First-principles data

[r2SCAN+rVV10] Sc2CrSbO8 (Cmmm, #65), neutral scandium vacancy, 24-atom supercell: total spin magnetic moment of the cell = 0.961 μB, largest atomic spin magnetic moment = 0.126 μB
[N12] In3Ga5Al2As2Sb8 (Pm, #6): formation energy referenced to the R3m phases of In4AlAsSb4 and Ga4AlAsSb4 = 19.72 meV/atom
[BLYP] HfRhNiZn (I-4m2): electronic density of states near the Fermi level (within about 0.4 eV) = 0.409 states/eV per atom
[PBEsol] Rh3Pd (P4/mmm), (110) surface, 7.6 Å film: surface energy σ = 2.60 J/m²
[PBEsol] Cd2Zn4S3Se3 (P3m1, #156), neutral zinc vacancy (site 4 of 4), 48-atom supercell (remark: doubtful): total spin magnetic moment of the cell = 0.141 μB, largest atomic spin magnetic moment = 0.017 μB
[MACE-MPA-0 (machine-learned potential)] FeCr2S4 (C2/m, #12): formation energy from the elements = -0.56 eV/atom; vs lab value: FeCr2S4 (Fd-3m): formation enthalpy = -488 kJ/mol, or -0.723 eV per atom (at 298 K, by galvanic cell measurements)
[PET-OMAD-S (machine-learned potential)] RhPdGa (I4mm, #107): mean atomic volume = 13.9 Å^3/atom
[PBEsol] TaRh (Pmma, #51), (001)-oriented surface, d_slab = 9.6 Å: electronic density of states near the Fermi level (within about 0.4 eV) = 0.953 states/eV per atom
[MACE-MPA-0 (machine-learned potential)] ZrIrFe (Imma, #74): mean atomic volume = 16.0 Å^3/atom
[HISS+SOC] CaPdNiP2, (100) slab, approximately 8 Å thick: calculated bandgap = 0.00 eV
[HSE12s] Y8CN3 (R-3m), Ta substituting for Y (next to 3 N), 1 in 32: electronic density of states near the Fermi level (within about 0.4 eV) = 0.554 states/eV per atom
[TM] TlCl (Fm-3m), (001) surface, 12.7 Å film: CBM depth below vacuum = 2.47 eV